First-principles data

compound  space group  case  measured  theory  result
trigonal B$_2$NP  P3m1  -  -  r²SCAN  hole conductivity effective mass (directional harmonic mean) 0.316 m_0
hexagonal Pd$_6$GeSi$_2$  P$\bar{6}$2m  +0.5% strain applied along the [11$\bar{2}$0] axis  -  r²SCAN  electronic density of states near the Fermi level (within about 0.2 eV) 0.224 states/eV per atom; energy difference ΔE with respect to the unstrained lattice 0.093 meV/atom; σ (uniaxial, tension positive) 0.353 GPa
trigonal Na$_2$SO  P31m  (0001) biaxial strain, ε = +1%  -  GGA-PBE  energy difference ΔE with respect to the unstrained lattice 0.597 meV/atom; direction-averaged in-plane stress σ$_{ip}$ (positive for tension) 0.636 GPa
orthorhombic vanadium tantalum oxide (VTaO$_4$)  Cmmm  (100) biaxial strain, ε = +0.5%  -  GGA-PBE  magnetic moment 0.33 μ_B/atom
BaSnP2O8  C2/m  -4.5% uniaxial strain along [010], other dimensions held  -  GGA-PBE  avg. NN distance r$_{NN}$ 1.681 Å; shortest Sn–neighbor distance in the first coordination shell 2.032 Å; maximum first-shell bond length around tin 2.049 Å
cinnabar mercury(II) telluride  -  -  HgTe (F-43m): volume = 33.70 Å³/atom (diffraction)  PET-OMat-S+D3(BJ) (machine-learned potential)  V/N 30.4 Å^3/atom
rock-salt vanadium(IV) carbide  Fm$\bar{3}$m  -  -  GGA-PBE  electronic density of states near the Fermi level (within about 0.2 eV) 0.572 states/eV per atom; Fermi velocity averaged over the Fermi surface 4.625 10⁵ m/s
Nb2WVS8  P3m1  -  -  LDA  electronic density of states near the Fermi level (within about 0.4 eV) 0.538 states/eV per atom; electron spin polarization in an energy window around E$_F$ -3.36 %; largest single-site spin moment (m$_{max}$) 0.355 μB
tetragonal lead titanium tin oxide (Pb$_2$TiSnO$_6$)  I4mm  -  -  rSCAN  theoretical band gap 2.92 eV
orthorhombic nickel monosilicide  Pmmn  -  -  GGA-PBEsol  min. optical phonon freq. at Γ (imag. as negative) 181.1 cm-1
rhombohedral silver sodium fluoride (AgNaF$_2$)  R$\bar{3}$m  -  -  HSE06@PBE  theoretical minimum direct band gap 3.611 eV
tetragonal ordered AlAs$_{0.5}$P$_{0.5}$  P$\bar{4}$m2  -  -  LDA  theoretical minimum direct band gap 1.307 eV
PbO  Pmn21  -  PbO (P4/nmm): volume = 19.63 Å³/atom (78 K, diffraction)  LDA  V/N 17.6 Å^3/atom
B2 TiPt  -  -  volume = 16.26 Å³/atom (diffraction)  MACE-MPA-0 (machine-learned potential)  V/N 16.1 Å^3/atom
orthorhombic Ga$_3$Al$_2$AsSb$_4$  Imm2  -  -  GGA-PBEsol  lattice parameter along the a axis 4.282 Å; cell parameter along the b axis 4.284 Å; unit-cell parameter c 30.16 Å; ρ 4.954 g/cm³; avg. NN distance r$_{NN}$ 2.607 Å; shortest Sb–neighbor distance in the first coordination shell 2.633 Å
orthorhombic Sr$_2$Ca$_2$As$_2$O  Cmm2  (100) biaxial strain, ε$_∥$ = +2%, ε$_⊥$ = 0  -  PET-OMAD-S (machine-learned potential)  energy difference ΔE with respect to the unstrained lattice 7.361 meV/atom; direction-averaged in-plane stress σ$_{ip}$ (positive for tension) 2.302 GPa